DFT results

Compound, Symmetry, System, Method, Computed largest energy gap near the Fermi level [eV], Computed energy separation between the highest filled and lowest empty states [eV], measured
Sr2NbN3, No. 15, "Ta dopant on a Nb site, site fraction 1/4", B1WC, 3.466, 3.466, -
In2SbBi, No. 115, "Tl dopant on an In site, site fraction 1/16", HSE06, 0.282, 0.282, -
KBi2SbO6, No. 146, "neutral Bi monovacancy (site 1 of 2), supercell of 40 atoms", HSE06, 1.803, 0.000, -
Hg2Zn3Se4Te, No. 8, "Cd dopant on a Hg site (site 2 of 2), site fraction 1/6", HSE06, 0.806, 0.806, -
GaNbO4 (gallium niobate), No. 109, "neutral antisite Nb on the Ga sublattice, supercell of 36 atoms", rSCAN, 1.898, 0.452, -
MoO3-II, P21/m, -, evGW@r²SCAN, 4.112, 4.112, "MoO3 (orthorhombic alpha-MoO3, Pnma): band gap = 3.2 eV"
Mg2Cd2Zn3O7, R3m, "neutral Cd vacancy (site 2 of 2), 42-atom cell", LDA, 0.331, 0.000, -
In3NP2, Cm, "As substituting for N (site 2 of 2), 1 in 6", HSE06, 0.278, 0.278, -
zinc-blende indium nitride, -, -, HSE06, 0.528, 0.528, "band gap = 0.61 eV (zincblende, direct)"
AgHg2GaS4, No. 121, "Pb dopant on an Ag site, site fraction 1/4", mBJ, 1.105, 0.000, -
InGaAlP3, No. 6, -, PBE0, 2.849, 2.849, -
MgGa2Se2Te2, No. 1, -, HSE06, 2.421, 2.421, -